First-principles data

When VW2MoSi8 [P4/mmm] is calculated with DFT (r2SCAN), the density of states within about 0.4 eV of the Fermi level is 0.217 states/eV per atom.
When Rh substituting for Ir (13-fold site) in Ir3Si [I4/mcm] (1 in 24) is calculated with DFT (r2SCAN), the density of states within about 0.4 eV of the Fermi level is 0.550 states/eV per atom.
When Hf substituting for Ta in MgTaRh2 [P4/mmm] (1 in 8) is calculated with DFT (PBEsol), the density of states within about 0.4 eV of the Fermi level is 0.763 states/eV per atom.
We ran SG4 on the point defect Zn_Pt (site 1 of 5) in Pt12AuSb3 [P4/mmm] (1 in 24) and found that its density of states within about 0.4 eV of the Fermi level is 0.549 states/eV per atom.
We ran HSE12s on hexagonal Mn3Ge [P63/mmc] and found that its density of states within about 0.4 eV of the Fermi level is 0.481 states/eV per atom, its spin polarisation near the Fermi level is -58.63 % and its largest spin moment on one atom is 4.187 μB. Measurements on it find an ordered moment of 2.2 μB (hexagonal, breathing kagome, for Mn, 10 K, polarized neutron diffraction).
When the point defect Cr_Fe (site 2 of 2) in MnFe3Al4 [P4/mmm] (1 in 12) is calculated with DFT (r2SCAN) (remark: doubtful: the cells may be in different spin or electronic states, so their differences needn't come from the stated change), the density of states within about 0.4 eV of the Fermi level is 0.518 states/eV per atom, the spin polarisation near the Fermi level is -34.08 %, the net spin moment of the cell is 23.8 μB and the largest spin moment on one atom is 3.236 μB.
We ran r²SCAN+rVV10 on the point defect V_S (q = 0) (site 1 of 2) in TlFeS2 [C2/m] (32-atom cell) (remark: doubtful: the cells may be in different spin or electronic states, so their differences needn't come from the stated change) and found that its density of states within about 0.4 eV of the Fermi level is 0.382 states/eV per atom.
We ran HSE12 on P substituting for Se (site 4 of 4) in 6R-TaSe2 [R3m] (25% P) and found that its density of states within about 0.4 eV of the Fermi level is 0.291 states/eV per atom.
We ran hybrid DFT (HSE06) on Ba4Mg3Zn [P4/mmm] and found that its density of states within about 0.4 eV of the Fermi level is 0.799 states/eV per atom.
When Ag substituting for Ni (5-fold site) in Sr2MnNi3Ge4 [C222] (1 in 9) is calculated with optPBE-vdW, the density of states within about 0.4 eV of the Fermi level is 0.617 states/eV per atom, the spin polarisation near the Fermi level is 0.53 %, the net spin moment of the cell is 8.249 μB and the largest spin moment on one atom is 3.062 μB.
When KVHFCl2 [Pmmm] is calculated with DFT (PBEsol), the density of states within about 0.4 eV of the Fermi level is 0.429 states/eV per atom, the spin polarisation near the Fermi level is 99.99 %, the largest spin moment on one atom is 1.385 μB and the energy of mixing from KVF2Cl2 and KVH2Cl2 in the P4/mmm structure is -10.74 meV/atom.
When the point defect S_I in Zr2IBr5 [Amm2] (1 in 4) is calculated with rVV10, the density of states within about 0.4 eV of the Fermi level is 0.433 states/eV per atom.
When the point defect In_Sn (site 4 of 8) in AuCuSn2 [P3m1] (1 in 24) is calculated with DFT (PBEsol), the density of states within about 0.4 eV of the Fermi level is 0.339 states/eV per atom.
When CaPt3B [P4mm] is calculated with DFT (r2SCAN) (remark: doubtful), the density of states within about 0.4 eV of the Fermi level is 0.345 states/eV per atom.
We ran hybrid DFT (HSE06) on Cu2Au7 [P-31m] and found that its density of states within about 0.4 eV of the Fermi level is 0.222 states/eV per atom.
We ran rev-vdW-DF2 on the point defect Sb_Sc (q = 0) (11-fold site) in Sc6IrSb2 [P31m] (27-atom cell) and found that its density of states within about 0.4 eV of the Fermi level is 0.945 states/eV per atom.